NiCuSn₂ intermetallic in P6₃/mmc, no spin; DFT (r2SCAN); E_form -0.09 eV per atom
Na2HfSe3 in P-31m; r2SCAN+rVV10; E_form -1.50 eV per atom
tantalum(IV) oxide (TaO₂) in P2₁/c; DFT (r2SCAN); E_form -2.81 eV per atom
BaPdBi intermetallic in P6₃/mmc; DFT (r2SCAN); E_form -0.85 eV per atom
Al1 F1 O3 Se1 in P3; DFT (r2SCAN); E_form -2.12 eV per atom
K5Mo4O14F in C2/c; DFT (r2SCAN); E_form -2.31 eV per atom
SiB2O5 in C2; r2SCAN+rVV10; E_form -2.70 eV per atom
MgAuCd intermetallic in I4mm; DFT (PBEsol); E_form -0.36 eV per atom
lutetium protactinium oxide (LuPaO₄) in I4₁/amd; DFT (r2SCAN); E_form -3.98 eV per atom
aluminum tin fluoride (AlSnF₅) in Imma; r2SCAN+rVV10; E_form -3.16 eV per atom
lead cadmium telluride (Pb₄CdTe₅) in I4; r2SCAN+rVV10; E_form -0.46 eV per atom
RbK₂Ba₂Bi₃ intermetallic in I-42m; r2SCAN+rVV10; E_form -0.76 eV per atom
tin monophosphide (SnP) in I4mm; DFT (r2SCAN); E_form -0.01 eV per atom
radium titanium oxide (RaTiO₃) in P6₃/mmc; hybrid DFT (HSE06); E_form -3.02 eV per atom
Li₇SrAg intermetallic in P4/mmm; DFT (r2SCAN); E_form -0.04 eV per atom
InTe in P63/mmc; r2SCAN+rVV10; E_form -0.44 eV per atom; vs measured: InTe (I4/mcm): formation enthalpy -71.2 kJ/mol (298.15 K, direct synthesis in a calorimetric bomb)
PbS in Immm; DFT (r2SCAN); E_form -0.63 eV per atom; vs measured: PbS (Fm-3m): formation enthalpy -98 kJ/mol, or -0.508 eV per atom (give or take 0.023, at 298 K, by oxide melt solution calorimetry)
Na5Ir2(HF2)F10 in C2, no spin; DFT (r2SCAN); E_form -2.27 eV per atom
CaY₂Al₂ intermetallic in Pmmn; DFT (r2SCAN); E_form -0.35 eV per atom
barium palladium hydride (BaPdH₃) in I4/mcm; DFT (PBEsol); E_form -0.56 eV per atom
D022 TaNi3 in I4/mmm; DFT (r2SCAN); E_form -0.34 eV per atom
aluminum oxide iodide (AlOI) in Pmmn; r2SCAN+D4; E_form -1.99 eV per atom
NbOCl₃·H₂O in P1; DFT (r2SCAN); E_form -1.61 eV per atom
ZrV2O7 in Pa-3; DFT (r2SCAN); E_form -2.89 eV per atom
Th3SiN in Cmcm; DFT (r2SCAN); E_form -0.94 eV per atom
barium aluminum telluride (BaAl₂Te₄) in P4/nbm; r2SCAN+rVV10; E_form -1.06 eV per atom
LuRh₂In intermetallic in Fm-3m; r2SCAN+rVV10; E_form -0.89 eV per atom
Si2ON2 in Cmc21; r2SCAN+rVV10; E_form -1.87 eV per atom; vs measured: formation enthalpy -887.5 kJ/mol (sinoite, 298.15 K)
Rb3CrN3 in P-1; DFT (r2SCAN); E_form -0.36 eV per atom
t-barium tin tetrafluoride; hybrid DFT (HSE06); E_form -3.18 eV per atom
O4 Sb1 Tl3 in P6₃; DFT (r2SCAN); E_form -1.05 eV per atom
Cd2 Li1 Sb1 Te1 in P-4m2; DFT (r2SCAN); E_form -0.44 eV per atom